Calculated properties

According to PBE+D3(BJ), t-Se (under uniaxial strain of -0.8% in the [112̄0] direction) has an energy difference ΔE with respect to the unstrained lattice of 0.132 meV/atom and a stress along the uniaxial loading direction (positive for tension) of -0.201 GPa.
According to r2SCAN meta-GGA, monoclinic ordered Ta₀.₅Nb₀.₅P (space group Cm) has a density of states within about 0.4 eV of the Fermi energy of 0.477 states/eV per atom.
According to GGA-PBEsol, trigonal PdAgCuBi (space group P3m1) has a density of states within about 0.2 eV of the Fermi energy of 0.394 states/eV per atom, an unscreened plasma energy averaged over polarisation directions of 6.456 eV, an in-plane Drude plasma frequency of 6.286 eV, an unscreened plasma frequency along c of 6.782 eV, an orientationally averaged ρλ figure of merit of 10.94 10⁻¹⁶ Ω m² and a resistivity–mean free path product in the basal plane of 11.13 10⁻¹⁶ Ω m².
At the B3LYP level, monoclinic HfTi₂O₆ (space group C2) shows a calculated energy gap of 5.72 eV.
At the HSE06 hybrid DFT level, hexagonal In₂PBr (space group P6̄m2) (in the unit cell of In₂PCl) shows a calculated energy gap of 0.91 eV.
According to PET-OMAD-S (machine-learned potential), tetragonal PtH₄ (space group I4₁md) (+2% biaxial strain parallel to (001), zero out-of-plane strain) has an energy difference ΔE with respect to the unstrained lattice of 2.314 meV/atom and an avg. in-plane stress (+ = tension) of 2.215 GPa.
At the GGA-PBE level, rhombohedral ordered AlP₀.₈₇₅As₀.₁₂₅ (space group R3m) shows a volume per atom of 21.2 A^3/atom.
At the GGA-PBE level, Hf4CN3 (space group Cmmm) (+1% biaxial strain in the (001) plane, other dimensions held) shows an average nearest-neighbor distance of 2.290 angstrom, a minimum first-shell distance around C of 2.280 angstrom and a maximum first-shell bond length around carbon of 2.281 angstrom.
At the GGA-PBEsol level, 2H-BaMnO3 (space group P63/mmc) (remark: not the ground state) shows a density of 5.904 g/cc, an average nearest-neighbor distance of 2.089 angstrom, a unit cell dimension a of 5.671 angstrom, a c-axis length of 4.852 angstrom and a d_min(Mn–any atom) of 1.901 angstrom. Experimentally, BaMnO3 (P63/mmc) has a = 5.7, c = 4.816 Å (295 K, powder X-ray diffraction). Experimentally, BaMnO3 (β, hexagonal, P63/mmc) has a density of 6.11 g/cm³ (X-ray density).
According to RPBE, tetragonal CdHgSTe (space group P4/mmm) has a volume per atom of 26.2 A^3/atom.
According to GGA-PBE, orthorhombic PdAuSb₈ (space group C222) (remark: doubtful) has a density of states within about 0.2 eV of the Fermi energy of 0.531 states/eV per atom.
According to DFT-LDA, InBr (space group Cmcm) (+1% uniaxial strain along [100]) has an energy difference ΔE with respect to the unstrained lattice of 0.106 meV/atom and a stress along the uniaxial loading direction (positive for tension) of 0.162 GPa.
At the GFN1-xTB (tight binding) level, orthorhombic CGeSi₄ (space group Imm2) (under uniaxial strain of -1.5% in the [100] direction) shows a volume per atom of 18.0 A^3/atom.
At the GGA-PBE level, trigonal GaSbN₂ (space group P3m1) (pressurized to 0.5 GPa) shows a lowest q = 0 optical phonon frequency ν_opt (minus sign if imaginary) of 68.72 cm^-1.
According to PET-MAD-S 1.6 (machine-learned potential), trigonal PbGe₂Se₃ (space group P3̄m1) (remark: without LO-TO splitting) has a top zone-centre optical mode of 184 cm^-1.
According to HSE06 hybrid DFT, tetragonal ordered Sn₀.₅Ge₀.₅O₂ (space group P4̄2₁m) has a calculated direct gap E_g,dir of 2.456 eV.
According to GGA-PBEsol, trigonal SrMn₂As₂ (space group P3̄m1) (ε_biax = +2% in the (0001) plane) (remark: not the ground state) has a net magnetic moment μ of 1.07 μ_B/atom.
At the HSE06 hybrid DFT level, Sc4AlN5 (space group Immm) shows a calculated direct gap E_g,dir of 1.856 eV.
At the GGA-PBEsol level, orthorhombic TiNbSi₂ (space group Pmmm) (uniaxial [010] strain of +3%, laterally clamped) shows a density of states within about 0.2 eV of the Fermi energy of 0.614 states/eV per atom and a mean Fermi velocity ⟨v_F⟩ of 4.461 10⁵ m/s.
At the r²SCAN+D4 level, tetragonal AsGa₂AlN₄ (space group P4̄m2) shows a volume per atom of 12.0 A^3/atom.
At the GFN1-xTB (tight binding) level, trigonal ordered MoS₀.₅Se₁.₅ (space group P3m1) (remark: doubtful: it relaxed to a cell whose proportions differ from the given one's by over 8%) shows a volume per atom of 19.6 A^3/atom.
At the r²SCAN+D4 level, monoclinic MgCd₂ZnS₄ (space group Pm) shows a volume per atom of 22.9 A^3/atom.
At the MACE-MPA-0 (machine-learned potential) level, rock salt SnTe (ε_biax = -1% in the (001) plane) shows a volume per atom of 32.1 A^3/atom. In the lab, unstrained SnTe (Fm-3m) shows a volume of 31.45 Å³/atom (diffraction).
According to r²SCAN+rVV10, tetragonal SnO (+1.5% biaxial strain parallel to (001), zero out-of-plane strain) (remark: without LO-TO splitting) has a top zone-centre optical mode of 451 cm^-1.
At the GGA-PBE level, tetragonal CaPbS₂ (space group P4/mmm) shows a m_h* (harmonic average over directions) of 0.132 m₀, a G_H of 32.24 GPa, an aggregate Young's modulus Y (VRH) of 80.89 GPa, an elastic constant C11 of 97.58 GPa and an elastic constant C12 of 46.19 GPa.
At the GGA-PBEsol level, hexagonal NaMg₁₄V (space group P6̄m2) shows a unit cell dimension a of 6.338 angstrom, a c-axis length of 10.24 angstrom, a density of 1.930 g/cc, an average nearest-neighbor distance of 3.078 angstrom, a minimum first-shell distance around Mg of 3.035 angstrom and a maximum first-shell bond length around magnesium of 3.247 angstrom.
According to MACE-MPA-0 (machine-learned potential), cubic Mo₂CoAl (space group F4̄3m) has a formation enthalpy of -0.05 eV atom⁻¹.
At the PET-MAD-S 1.6 (machine-learned potential) level, orthorhombic In₂Al₂AsPSb₂ (space group Pmm2) (under uniaxial strain of -4.5% in the [100] direction) shows a volume per atom of 27.4 A^3/atom.
At the r2SCAN meta-GGA level, orthorhombic TaW₃ (space group Ama2) shows a unit cell dimension a of 5.105 angstrom, a unit cell dimension b of 7.227 angstrom, a c-axis length of 7.229 angstrom, a density of 18.24 g/cc and an average nearest-neighbor distance of 2.624 angstrom.
According to SevenNet-l3i5+D3(BJ) (machine-learned potential), Li6NBr3 (space group I4/m) (started as Cm) has a volume per atom of 16.6 A^3/atom. In the lab, Li6NBr3 (Fm-3m) shows a volume of 17.59 Å³/atom (diffraction).
At the CHGNet 0.3.0 (machine-learned potential) level, orthorhombic Mo₂C (pressurized to 7.5 GPa) (remark: without LO-TO splitting) shows a top zone-centre optical mode of 634 cm^-1.
According to GGA-PBE, Ta5WC6 (space group Cmmm) (-1.5% uniaxial strain along [001], other dimensions held) (remark: doubtful) has an energy difference ΔE with respect to the unstrained lattice of 7.010 meV/atom.